First-principles data

formula; symmetry; functional; V/N [A^3/atom]; experiment
monoclinic ClCuTe2; P2_1/c; PBE+D3(BJ); 26.0; volume = 27.39 Å³/atom (diffraction)